DFT results

crystal & space group & case & theory & remark & result & lab value \\
\hline
GeMgO$_{6}$Si$_{2}$ & R3, No. 146 & nanosheet, 1 layer & rev-vdW-DF2 & doubtful & electron affinity 1.55 eV & - \\
BiNa$_{2}$O$_{6}$Sb & R3, No. 146 & Mg at the Na position (Mg$_\text{Na}$) (site 2 of 2), 1 in 8 & DFT (PBE) & - & lattice constant a 5.555 Å; lattice constant c 15.74 Å; mean distance from the doped site to its 6 nearest neighbours 2.318 Å; change in volume per atom -2.369 % & - \\
Al$_{3}$C$_{4}$O$_{4}$V$_{3}$ & Pm, No. 6 & F at the O position (F$_\text{O}$) (next to 3 V), 12.5% F & r2SCAN meta-GGA & - & density of states within about 0.4 eV of the Fermi level 0.205 states/eV per atom; spin polarisation near the Fermi level 65.49 %; net spin moment of the cell 6.122 μB; largest spin moment on one atom 1.304 μB & - \\
cotunnite-type strontium hydride & Pnma, No. 62 & La at the Sr position (La$_\text{Sr}$), 1 in 8 & PBE+D3(BJ) & doubtful & net spin moment of the cell 0.224 μB; largest spin moment on one atom 0.027 μB & - \\
TaN & - & (11-20) film, about 7 Å thick, with Mo for the outermost Ta & DFT (PBE) & - & work function 4.47 eV & - \\
L10 CoNi & - & - & DFT (PBEsol) & - & volume 10.4 Å³/atom & - \\
Bi$_{3}$SbTe$_{6}$ & Cm, No. 8 & - & PBE+D3(BJ) & - & lattice constant a 7.541 Å; lattice constant b 4.360 Å; lattice constant c 20.30 Å & - \\
CoSi$_{2}$VZr & I$\bar{4}$m2, No. 119 & Ge at the Si position (Ge$_\text{Si}$), 10% Ge & DFT (PBEsol) & - & density of states within about 0.4 eV of the Fermi level 0.846 states/eV per atom; spin polarisation near the Fermi level 14.77 %; net spin moment of the cell 9.429 μB; largest spin moment on one atom 0.893 μB & - \\
CaSnO3 & R-3 & - & SevenNet-0 (machine-learned potential) & - & energy of formation -2.31 eV/atom & - \\
cristobalite silica & P4$_{1}$2$_{1}$2, No. 92 & - & DFT-LDA & - & volume 12.6 Å³/atom & volume = 14.27 Å³/atom (diffraction) \\
fluorite cadmium fluoride & - & - & HSE06@PBE & - & computed band gap 4.94 eV & band gap = 8.0 eV (cubic fluorite) \\
AlAs$_{2}$In$_{2}$Sb(11$\bar{2}$0) & P3m1, No. 156 & 4.3 Å film & DFT (PBEsol) & - & mean distance to the nearest neighbour 2.544 Å; distance between the film's outermost nuclei 2.853 Å; shortest distance between two atoms 2.436 Å & - \\
nickel monosilicide (NiSi) & - & slab model of the (001) surface, about 11 Å thick & DFT (PBEsol) & - & lattice constant a 3.352 Å; lattice constant b 5.117 Å; mean distance to the nearest neighbour 2.260 Å; height between the outermost atoms 9.571 Å & - \\
CdPbSc$_{4}$(11$\bar{2}$0) & P$\bar{6}$m2, No. 187 & 7.5 Å film & DFT (PBEsol) & - & mean distance to the nearest neighbour 2.953 Å; distance between the film's outermost nuclei 5.239 Å; shortest distance between two atoms 2.819 Å & - \\
rock-salt barium sulfide(001) & Fm$\bar{3}$m, No. 225 & 19.3 Å film & r2SCAN meta-GGA & - & ionization energy 4.38 eV & BaS (cubic, Fm-3m): ionisation energy = 4.9 eV (298 K, photoelectric threshold) \\
AuLi$_{3}$ & Fm$\bar{3}$m, No. 225 & Ni at the Au position (Ni$_\text{Au}$), 1 in 8 & DFT (PBE) & - & density of states within about 0.4 eV of the Fermi level 0.348 states/eV per atom & - \\
C$_{4}$Cs$_{4}$CuIr & P$\bar{3}$m1, No. 164 & - & DFT (PBEsol) & - & hole mass (harmonic mean over directions) 0.603 m_e & - \\
Ge$_{2}$O$_{6}$Ti & C2, No. 5 & - & DFT (PBE) & - & lattice constant a 9.670 Å; lattice constant b 5.104 Å; lattice constant c 5.875 Å; density 3.313 g/cm³; mean distance to the nearest neighbour 1.767 Å; β of the conventional cell 91.56 ° & - \\
titanium orthosilicate (TiSiO$_{4}$) & Pmn2$_{1}$, No. 31 & (100) surface, 7.0 Å film & DFT (PBE) & - & electron affinity 4.42 eV & - \\
copper (Cu) & Fm$\bar{3}$m, No. 225 & (001) surface, 10.7 Å film & DFT-LDA & doubtful & density of states within about 0.2 eV of the Fermi level 0.321 states/eV per atom & - \\
C$_{2}$Ge$_{5}$Si$_{3}$(010) & Cm, No. 8 & 7.3 Å film & DFT (PBE) & - & surface energy 0.83 J/m2 & - \\
MoReS$_{2}$Te$_{2}$ & Cm, No. 8 & - & r2SCAN+rVV10 & - & density of states within about 0.2 eV of the Fermi level 0.415 states/eV per atom & - \\
PdSi$_{2}$Ti(100) & Pmn2$_{1}$, No. 31 & 7.8 Å film & DFT (PBEsol) & - & work function 4.49 eV & - \\
Al$_{2}$Ga$_{3}$Sb$_{5}$(100) & Imm2, No. 44 & 8.7 Å film & HSE06+D3(BJ) & - & electron affinity 3.85 eV & - \\